DFT results

| crystal | space group | system | theory | remark | result | measured |
|---|---|---|---|---|---|---|
| BiSbI6 | R3 | - | PET-OMat-S+D3(BJ) (machine-learned potential) | - | atomic volume 41.2 Å3/atom | - |
| 2H-Ag | - | (11-20) slab, t_film = 7.2 Å | GGA-PBEsol | - | electron work function 4.39 eV | Ag (Fm-3m): work function = 4.3 eV (approximate) |
| ordered Cd0.5Zn0.5Te | - | (11-20) film, ≈9-Å-thick layer, film plane {110} in the underlying cubic frame, outermost Te exchanged for Se | GGA-PBE | - | ionization potential (IP) 5.36 eV | - |
| w-BN | - | (11-20) slab, t_film = 3.8 Å | GLLB-SC | - | theoretical Eg (direct) 4.958 eV | BN (hexagonal layered, P63/mmc): smallest direct gap = 6.36 eV (film, 300 K, photocurrent excitation spectroscopy) |
| ScInAl2O6 | Cm | - | DFT-LDA | doubtful: it includes the strain energy of another functional's geometry | formation energy from the elements -3.02 eV atom⁻¹ | - |
| BiSbSeTe2 | R3m | - | PBE+D3(BJ) | - | cell length a 4.253 Å; lattice constant c 29.33 Å; calculated density 7.212 g/cm3; ⟨dNN⟩ 2.992 Å; mean interlayer distance 9.775 Å | - |
| Co4HfZrSi2Ge2 | Amm2 | - | MACE-MPA-0 (machine-learned potential) | - | VRH shear modulus G 80.35 GPa; E_VRH 208.5 GPa; highest phonon frequency at q = 0 for the cell used in the calculation 407.6 cm^-1; excess enthalpy over a mechanical mixture of Cmmm Co4HfZrSi4 and Cmmm Co4HfZrGe4 0.991 meV/atom; ν (Hill average) 0.297; longitudinal wave velocity of the polycrystalline aggregate 5.776 km s⁻¹ | - |
| W3MoS4Se4 | Pmm2 | Sb at the Se position (site 1 of 2), 1 in every 8 substituted | SevenNet-0 (machine-learned potential) | doubtful: it includes the strain energy of another functional's geometry | substitutional energy 1.05 eV | - |